LuZnPO (space group R-3m); r2SCAN; lowest optical phonon at the zone centre (negative if imaginary): 80.95 cm⁻¹; mean lattice thermal conductivity at 300 K: 6.313 W/(m K); lattice thermal conductivity across the c axis at 300 K: 7.412 W/(m K); lattice thermal conductivity along the c axis at 300 K: 4.116 W/(m K); mean lattice thermal conductivity at 300 K with a single isotope of each element: 6.415 W/(m K)
cubic SrCaPtZn intermetallic (space group #216); PET-MAD-S 1.6 (machine-learned potential); volume: 24.3 Å³ per atom
orthorhombic Cs2NaLiTeSe (space group #24); DD-PBE0+SOC; theoretical band gap: 3.45 eV
tetragonal RbMg4Sb3 (rubidium magnesium antimonide) (space group #123), at 8 gigapascals; LC-ωPBE+SOC; theoretical smallest direct gap: 4.622 eV
rhombohedral B2PSb (space group #160), (0001) biaxial strain, ε = +4.5%; PBEsol; energy relative to the unstrained cell: 53.29 meV/atom; mean in-plane stress, positive in tension: 11.90 GPa
tetragonal Ta7Mo intermetallic (space group #123); MS-B86bl; density of states within about 0.2 eV of the Fermi level: 1.198 states/eV per atom
Mg2Si (space group Fm-3m); WC (remark: doubtful: the gap is so narrow that the bands may be crossed or inverted); theoretical band gap: 0.12 eV [observed: band gap = 0.77 eV (extrapolated to 0 K)]
tetragonal Be2SSe (space group #115), (100) biaxial strain, ε = +2%; PBEsol; volume: 16.1 Å³ per atom
cubic LiMgPtAs (lithium magnesium platinum arsenide) (space group #216), with the lattice vectors of LiMgPtSb; PBEsol (remark: without LO-TO splitting); highest zone-center phonon frequency: 292 cm⁻¹
tetragonal HfZr3O8 (hafnium zirconium oxide) (space group #121); r2SCAN; lattice constant a: 5.084 Å; lattice constant c: 10.44 Å; density: 7.137 g/cm³; mean distance to the nearest neighbour: 2.067 Å
hexagonal BaGeSi (space group #187); AM05; volume: 25.8 Å³ per atom
tetragonal HfTiGe2O8 (space group #82); PBEsol+DMFT; largest lasting moment of a d shell in the paramagnet: 0.036 μB; largest instantaneous moment of a d shell: 1.149 μB
tetragonal Pb2SSe (space group #141), at 1 gigapascals; r2SCAN-L; volume: 27.7 Å³ per atom
orthorhombic Ga3PAsSb (space group #20); PBE0+SOC; theoretical smallest direct gap: 1.814 eV
AgHg2Cu3 (space group P-3m1); LDA; theoretical band gap: 0.00 eV
orthorhombic Cd2Al2O5 (cadmium aluminum oxide) (space group #46); r2SCAN+D3(BJ); volume: 11.0 Å³ per atom
orthorhombic Ni5Al3 intermetallic (space group #65), (100) biaxial strain, ε = +1%; PET-OMat-S (machine-learned potential) (remark: without LO-TO splitting); highest zone-center phonon frequency: 392 cm⁻¹
wurtzite MgTe, at 2 gigapascals; r2SCAN; change in volume: -4.674 %
tetragonal Cs2NaNbSe4 (cesium sodium niobium selenide) (space group #121); LDA; hole mass (harmonic mean over directions): 0.995 m_e; shear modulus (Hill average): 6.39 GPa; Young's modulus (Hill average): 17.36 GPa; elastic constant C11: 46.70 GPa; elastic constant C12: 8.09 GPa
tetragonal Ga4PAs2Sb (space group #115); HSE06; volume: 23.7 Å³ per atom
tetragonal Pd2PtSn intermetallic (space group #123); PBEsol; lowest optical phonon at the zone centre (negative if imaginary): 101.4 cm⁻¹
orthorhombic Au6LiAg intermetallic (space group #65); r2SCAN; density of states within about 0.2 eV of the Fermi level: 0.276 states/eV per atom
orthorhombic PtPd2 intermetallic (space group #63), under uniaxial strain of -1.5% in the [001] direction; r2SCAN-L; density of states within about 0.2 eV of the Fermi level: 1.991 states/eV per atom; energy relative to the unstrained cell: 0.509 meV/atom; uniaxial stress, positive in tension: -1.031 GPa
cubic KRbNaInF6 (space group #216); HSE06; theoretical smallest direct gap: 7.678 eV
Zr3In (space group P63/mmc), on the lattice of Ti3In; HSE06; theoretical band gap: 0.00 eV
trigonal CaSn2S3 (calcium tin sulfide) (space group #164); WC; mean electron effective mass: 0.20 electron masses
Pt6SnPb5 (space group R32), -0.75% biaxial strain in the (0001) plane; PBEsol; density of states within about 0.4 eV of the Fermi level: 0.441 states/eV per atom; energy relative to the unstrained cell: 1.631 meV/atom; mean in-plane stress, positive in tension: -1.593 GPa
tetragonal CoPd8 intermetallic (space group #139); r2SCAN; density of states within about 0.2 eV of the Fermi level: 0.975 states/eV per atom; spin polarisation near the Fermi level: -54.67 %; shear modulus (Hill average): 61.71 GPa; Young's modulus (Hill average): 166.1 GPa; elastic constant C11: 279.0 GPa; elastic constant C12: 108.7 GPa
trigonal PbRu2O6 (lead ruthenium oxide) (space group #162); SevenNet-l3i5 (machine-learned potential); lowest optical phonon at the zone centre (negative if imaginary): 73.54 cm⁻¹
Pt2CuB (space group P-3m1); HSE06; density of states within about 0.2 eV of the Fermi level: 0.129 states/eV per atom
rhombohedral TiNb2C2 (titanium niobium carbide) (space group #166); PBEsol; lowest optical phonon at the zone centre (negative if imaginary): 124.9 cm⁻¹; resistivity from phonons at 300 K (in the basal plane): 24.07 μΩ cm; resistivity from phonons at 300 K (along c): 27.29 μΩ cm; electron-phonon coupling constant λ: 0.207; electrons' mean free path at 300 K: 11.97 nm
WMo2Ni (space group I4/mmm); AM05; volume: 14.2 Å³ per atom